Calculated properties

At the DFT (r2SCAN) level, Ge5Si5C4 (R3m) (at 4 GPa) shows a computed band gap of 0.00 eV.

According to hybrid DFT (HSE06), monoclinic ordered Ba₀.₅Sr₀.₅SbO₃ (Cm) (on the lattice of BaSrBi2O6) has an onset of strong absorption (10 per μm) of 2.689 eV, a reflectance at 589 nm of 18.95 %, a refractive index at 589 nm of 2.542, an extinction coefficient at 589 nm of 0.000, a refractive index at 193 nm of 2.164 and an extinction coefficient at 193 nm of 0.838.

At the TM level, trigonal ordered Sn₁.₅Si₂.₅GeC₃ (P3m1) (-0.8% biaxial strain in the (0001) plane) shows a density of states within about 0.4 eV of the Fermi level of 0.154 states/eV per atom.

According to WC, hexagonal CaAuSb (P6₃mc) (+0.8% biaxial strain in the (10-10) plane) has a computed band gap of 0.00 eV.

According to M06-SX, trigonal Ga₂AlAs₂Sb (P3m1) has a volume of 24.5 Å³ per atom.

According to mBEEF, tetragonal GdPtPO (P4/nmm) has a computed band gap of 0.00 eV.

According to DFT-PBEsol, defect pyrochlore sodium tantalate has an energy of formation of -2.63 eV per atom. Measurements on NaTaO3 (orthorhombic perovskite, Pnma) find a formation enthalpy of -1378 kJ/mol (powder, 298 K, oxide melt solution calorimetry with thermochemical cycle).

At the DFT-PBEsol level, tetragonal Ti₂FeAuCo₂Al₂ (P-4m2) (remark: not the ground state) shows a net moment of 0.15 μB per atom.

According to Stillinger-Weber (force field), CdHg3Zn4Se8 (P3m1) has a volume of 25.2 Å³ per atom.

According to DFT (r2SCAN), orthorhombic Pt₃Ni₃Cd₂ (Pmmm) has a volume of 14.5 Å³ per atom.

At the PET-OMAD-S (machine-learned potential) level, triclinic ordered Zn₀.₂Cd₀.₈S₀.₈Se₀.₂ (P1) (-1.5% uniaxial strain along [010]) shows a volume of 24.0 Å³ per atom.

According to DFT-PBEsol, orthorhombic Ag₂GeSTe₂ (Cmc2₁) (-0.8% uniaxial strain along [100]) has a volume of 26.9 Å³ per atom.

At the PBE0 level, RbNa5As2 (Immm) (-0.5% biaxial strain in the (010) plane) shows a computed band gap of 0.90 eV.

According to DFT (r2SCAN), tetragonal Cd₄SnO₅ (I4/mmm) has a volume of 13.8 Å³ per atom.

According to Stillinger-Weber (force field), Cd6S2SeTe3 (P3m1) has a lowest optical phonon at the zone centre (negative if imaginary) of 30.91 cm⁻¹.

According to SevenNet-0 (machine-learned potential), Ag2AlInO4 (P2/m) has a shear modulus (Hill average) of 36.09 GPa, a Young's modulus (Hill average) of 98.62 GPa, a Poisson's ratio (Hill average) of 0.366, a longitudinal speed of sound in a polycrystal of 5.114 km/s, a transverse speed of sound in a polycrystal of 2.348 km/s and an elastic Debye temperature of 331.9 K.

At the DFT-PBEsol level, orthorhombic AgPSe (Pnma) (-0.8% biaxial strain in the (001) plane) shows a volume of 21.9 Å³ per atom.

At the DFT (r2SCAN) level, monoclinic TaNb₂VO₁₀ (Cm) (at 4 GPa) shows a hole mass (harmonic mean over directions) of 1.986 m_e.

According to rVV10, C6Al2Cl10N2S4 (P-1) (remark: doubtful) has a mean electron mass of 1.82 electron masses.

At the hybrid DFT (HSE06) level, orthorhombic Li₄CoN₂ (Immm) shows a bulk modulus of 52 GPa.

At the DFT (r2SCAN) level, Ba2CdO3 (Pnma) shows a mean electron mass of 0.39 electron masses.

According to r²SCAN+rVV10, monoclinic WSn₂S₆ (C2/m) (-2% uniaxial strain along [010]) has a volume of 22.0 Å³ per atom.

According to DFT-PBEsol, tetragonal UCo₅Si₃ (P4/mmm) (+2.25% biaxial strain in the (001) plane) has a lattice constant a of 3.936 Å, a lattice constant c of 7.345 Å, a density of 9.003 g/cm³, a mean distance to the nearest neighbour of 2.386 Å, a shortest distance from Si to its first shell of neighbours of 2.280 Å and a longest distance from Si to its first shell of neighbours of 2.500 Å.

According to MACE-MPA-0+D3(BJ) (machine-learned potential), tetragonal ordered CaHf₀.₅Ti₀.₅O₃ (I4/m) has a volume of 12.1 Å³ per atom.